Within r2SCAN+rVV10, Zn2NI (Pnma) is found to have a net magnetic moment μ of 0.00 μB/atom.

Within r2SCAN meta-GGA, monoclinic Y4C5 (P2/m) (face: (0 1 2)) is found to have a ⟨γ⟩_Wulff of 1.21 J m-2, a percentage of total facet area from the dominant form in the equilibrium morphology of 43 %, a flatness of the crystal's equilibrium form of 1.33, an elongation of the crystal's equilibrium form of 1.14, a Wulff crystal sphericity of 0.90 and an energy of formation for a particle 5 nanometres in size of -0.310 eV atom⁻¹.

lautite (CuAsS) was studied in the RPA on formation and cohesion (on r2SCAN's orbitals) (remark: from grey As), where its E_f (RPA) equals -0.24 eV atom⁻¹. As measured, it has a formation enthalpy of -64.3 kJ/mol, or -0.222 eV per atom (at 298 K, by electromotive force measurements).

cubic Ga4BiAs3 (P-43m) was studied in HSE06+D3, where its E_form equals -0.26 eV atom⁻¹.

Within HSE06 with spin-orbit coupling where it matters, at 300 K, rhombohedral AlGeTe (R-3m) (carriers: holes) is found to have a valence-band DOS effective mass m_d* from HSE06 of 0.41 mₑ.

tetragonal NaAgBi (P4/nmm) was studied in r2SCAN+rVV10, where its net magnetic moment μ equals 0.00 μB/atom.

monoclinic NiVO4 (C2/m) was studied in r2SCAN+U, where its shear modulus equals 56 GPa and its E equals 147 GPa.

cubic CaMgCu4 (F-43m) was studied in r2SCAN meta-GGA, where its average volume per atom equals 15.5 Å^3/atom.

Within r2SCAN+rVV10, against HSE06's band edges, interstitial H (H_i) in monoclinic Ag2HgSiTe2Se2 (C2) is found to have a min(E_T − E_V, E_C − E_T) for the deepest defect level of 0.42 eV, a donor energy level below the bottom of the conduction band of 0.42 eV, an E_A − E_V of 0.59 eV and a formation energy of H_i⁺ at the VBM of 0.83 eV.

triclinic Bi8Sb7PO32 (P-1) was studied in r2SCAN meta-GGA, where its volumetric mass density equals 8.32 g/cm3, its ΔE vs. competing phases equals 75 meV/atom and its energy of cohesion equals 4.19 eV atom⁻¹.

orthorhombic Fe5Ni (Cmmm) was studied in r2SCAN meta-GGA, where its bulk modulus B equals 185 GPa.

monoclinic Cs2Mg2Te3 (C2/m) was studied in r2SCAN+rVV10, where its calculated bandgap energy equals 2.16 eV.

La4Ni3Zn (Pmm2) was studied in r2SCAN meta-GGA, where its E_form equals -0.26 eV atom⁻¹.

Within r2SCAN meta-GGA, the (010) face of orthorhombic Sc3Ge7 (Cmmm) (remark: on the Sc side of (010), next to Sc) is found to have a r2SCAN dissociative adsorption energy of NH3 (adjacent fragments) of -0.82 eV.

A neutral Fe vacancy in FeAl5 (I4/mcm) was studied in r2SCAN meta-GGA, where its vacancy-induced change in total magnetic moment equals 2.13 Bohr magnetons.

Within the study of a defect (r2SCAN, against HSE06's band edges), interstitial F (F_i) in triclinic AgZn3InS5 (P1) is found to have a defect formation energy E_f (E_F at midgap, most favorable chemical potentials) of 0.76 eV and an interstitial formation energy at mid-gap (elemental reference) of -2.29 eV.

Within r2SCAN+rVV10, the (001) face of tetragonal CuCdAlTe3 (I-42d) is found to have a surface energy per unit area of 0.55 J m-2.

Within r2SCAN meta-GGA, interstitial S (S_i) in orthorhombic Ti3ZnN (Cmcm) (remark: with one N atom pushed out of its site, with the framework broken) is found to have an interstitial sulfur binding energy of 0.12 eV.

rhombohedral Ba3Fe2O6 (R-3) was studied in r2SCAN+U, where its net magnetic moment μ equals 0.00 μB/atom.

Within the study of adsorption in HSE06 (starting from r2SCAN's structures), the (10-10) face of hexagonal LaNi3Cu2 (P6/mmm) is found to have a HSE06 adsorption energy of O of -1.90 eV, a HSE06 adsorption energy of N of -0.89 eV and a ΔΔE_ads(N − O) from HSE06 hybrid DFT of 1.011 eV.

LiAgGa2 (F-43m) was studied in r2SCAN+rVV10, where its average volume per atom equals 15.8 Å^3/atom.

Within r2SCAN meta-GGA, a neutral Ga vacancy in GaCrO3 (R-3) (Ga-rich) is found to have a formation energy E_f of 6.23 eV.

Within HSE06 hybrid DFT, monoclinic potassium tetratitanate (C2/m) is found to have a net magnetic moment μ of 0.00 μB/atom.

The (111) face of zincochromite (zinc chromite) was studied in r2SCAN+U, where its surface energy per unit area equals 2.17 J m-2.